Within PET-OMat-S (machine-learned potential), FeS in P63/mmc (remark: doubtful: it relaxed to a cell whose proportions differ from the given one's by over 8%) is found to have a volume per atom of 14.1 Å^3/atom. Experimentally, FeS (P-62c) has a volume of 15.09 Å³/atom (diffraction).

Within PBE, Al3P2As in P3m1, No. 156 (+0.8% biaxial strain in the (0001) plane) is found to have a volume per atom of 22.0 Å^3/atom.

bcc tantalum metal was studied in LAK, where its volume per atom equals 19.0 Å^3/atom. As measured, it has a volume of 18.01 Å³/atom (diffraction).

Within PBEsol, RhAl2 in P4/mmm, No. 123 is found to have a volume per atom of 16.6 Å^3/atom.

TaNbS5 in I4mm, No. 107 was studied in MACE-MPA-0 (machine-learned potential), where its volume per atom equals 35.1 Å^3/atom.

Within PET-OMAD-S (machine-learned potential), Cu6SbAsS8 in Pm, No. 6 (+1.2% biaxial strain in the (100) plane) is found to have a volume per atom of 18.6 Å^3/atom.

Within Stillinger-Weber (force field), ordered Hg0.5Zn0.5Te in P3m1, No. 156 (-1.5% biaxial strain in the (0001) plane) is found to have a volume per atom of 30.4 Å^3/atom.

Within r2SCAN, Sr2OI2 in Cmmm, No. 65 is found to have a volume per atom of 31.1 Å^3/atom. In experiments on Sr2OI2 (Ibam), the volume is 31.09 Å³/atom (173 K, diffraction).

GaIn2P3 in I-4m2, No. 119 was studied in PET-OMAD-S (machine-learned potential), where its volume per atom equals 23.6 Å^3/atom.

Within LDA, scandium aluminate in R32, No. 155 (+0.75% biaxial strain in the (10-10) plane) is found to have a volume per atom of 9.9 Å^3/atom. Experiment gives unstrained ScAlO3 (Pnma) a volume of 9.30 Å³/atom (293 K, diffraction).

TaRuO4 in P21/c, No. 14 was studied in MACE-MPA-0 (machine-learned potential), where its volume per atom equals 10.6 Å^3/atom.

ordered Sn0.5Si0.5O2 in Cmmm, No. 65 (Pm order with 67% unlike pairs) was studied in PBEsol, where its volume per atom equals 9.9 Å^3/atom.

ordered Ge0.25Si0.75O2 in R3m, No. 160 was studied in rigid-ion Morse (force field), where its volume per atom equals 17.9 Å^3/atom.

rock salt indium(III) phosphide was studied in LDA, where its volume per atom equals 20.0 Å^3/atom. In the lab, InP (F-43m) shows a volume of 25.03 Å³/atom (diffraction).

IrCuAl2 in P63mc, No. 186 (-2.4% uniaxial strain along [1-100]) was studied in PBEsol, where its volume per atom equals 14.3 Å^3/atom.

Within rev-vdW-DF2, GeF2 in P42/mnm is found to have a volume per atom of 15.8 Å^3/atom. As measured, GeF2 (P212121) has a volume of 16.73 Å³/atom (diffraction).

Within r²SCAN+D3(BJ), tellurium diiodide in P42/mnm, No. 136 is found to have a volume per atom of 49.2 Å^3/atom.

S in C2/m was studied in optB88-vdW, where its volume per atom equals 18.6 Å^3/atom. Measurements on S (Fddd) find a volume of 26.15 Å³/atom (293 K, diffraction).

CuZnTi2O6 in R3 was studied in PBE, where its volume per atom equals 10.6 Å^3/atom.

Pb2SnTiO6 in P4mm, No. 99 was studied in SevenNet-l3i5+D3(BJ) (machine-learned potential), where its volume per atom equals 13.4 Å^3/atom.

ordered Ge0.5Si0.5O2 in P-421m, No. 113 was studied in PET-OMat-S (machine-learned potential), where its volume per atom equals 8.9 Å^3/atom.

Within rigid-ion Morse (force field), MgZn2O3 in Cm (-0.75% biaxial strain in the (001) plane) is found to have a volume per atom of 11.7 Å^3/atom.

Within MACE-MPA-0 (machine-learned potential), indium(I) oxide in Pn-3m, No. 224 (at 2 GPa) is found to have a volume per atom of 21.2 Å^3/atom.

SiNbCN in P4/mmm, No. 123 was studied in MACE-MPA-0 (machine-learned potential), where its volume per atom equals 10.7 Å^3/atom.

Within PET-OMAD-S (machine-learned potential), ordered Ga0.5Al0.5P in P-4m2, No. 115 is found to have a volume per atom of 20.3 Å^3/atom.

Within PBE, zinc(II) oxide (+1.2% uniaxial strain along [0001]) is found to have a volume per atom of 12.5 Å^3/atom. Experiment gives unstrained ZnO (P63mc) a volume of 11.80 Å³/atom (diffraction).

Within PBEsol, ordered VSe0.5S0.5 in P-6m2, No. 187 is found to have a volume per atom of 13.9 Å^3/atom.

Within LDA, manganese iodide in C2/m, No. 12 (-1.6% uniaxial strain along [010]) is found to have a volume per atom of 30.7 Å^3/atom.

SiSn in R-3m was studied in MACE-MPA-0 (machine-learned potential), where its volume per atom equals 27.1 Å^3/atom.

Within PBE+D3(BJ), SnTeSeO8 in P3m1, No. 156 is found to have a volume per atom of 15.8 Å^3/atom.

cubic tantalum monocarbide was studied in revPBE, where its volume per atom equals 11.3 Å^3/atom. In the lab, it shows a volume of 11.04 Å³/atom (diffraction).

Within PBE+D3(BJ), ordered Hf0.6Zr0.4S2 in C2/m, No. 12 is found to have a volume per atom of 21.6 Å^3/atom.